Calculated properties

With r²SCAN+rVV10, we obtain for Sc₂AsI₂ (P3̄m1, no. 164) a mean atomic volume of 27.7 Å³ per atom. Calculations on Mg₂RhGa₈ (P4/mmm, no. 123) with DFT-r2SCAN yield a mean atomic volume of 17.3 Å³ per atom. With DFT-r2SCAN, we obtain for Y13Sc3 (Amm2) a mean atomic volume of 32.0 Å³ per atom. With DFT-r2SCAN, we obtain for Ba2Pt6GaB (R-3m) a mean atomic volume of 19.4 Å³ per atom. With DFT-r2SCAN, we obtain for CaZr(PO4)2 (C2/m) a mean atomic volume of 13.2 Å³ per atom. With r²SCAN+U, we obtain for BiCoOsO6 (P312) a mean atomic volume of 12.0 Å³ per atom. Calculations on CrF₃·2H₂O (P2₁/c, no. 14) with r²SCAN+U+rVV10 yield a mean atomic volume of 8.5 Å³ per atom. Calculations on TaNi₂B₂ (Cmc2₁, no. 36) with DFT-r2SCAN yield a mean atomic volume of 9.7 Å³ per atom. Calculations on Rb3Pb2PaO6 (P-3m1) with DFT-r2SCAN yield a mean atomic volume of 21.1 Å³ per atom. With r²SCAN+rVV10, we obtain for AgV₂S₄ (P3m1, no. 156) a mean atomic volume of 17.0 Å³ per atom. Experimentally, K2IrF6 (P-3m1) has a volume of 15.00 Å³/atom (diffraction). With DFT-r2SCAN, we obtain for K₂IrF₆ (P3̄m1, no. 164) a mean atomic volume of 14.7 Å³ per atom. Calculations on Cs2HgSnI4 (C2/m) with r²SCAN+rVV10 yield a mean atomic volume of 44.1 Å³ per atom. Calculations on HgSnSe (Cmcm, no. 63) with r²SCAN+rVV10 yield a mean atomic volume of 27.3 Å³ per atom. Calculations on Pu2Rh3Al (R-3m) with DFT-r2SCAN yield a mean atomic volume of 17.7 Å³ per atom. With DFT-r2SCAN, we obtain for Hf4NiRh (I422) a mean atomic volume of 18.5 Å³ per atom. Calculations on K₂RuBr₆ (C2/m, no. 12) with r²SCAN+rVV10 yield a mean atomic volume of 29.4 Å³ per atom.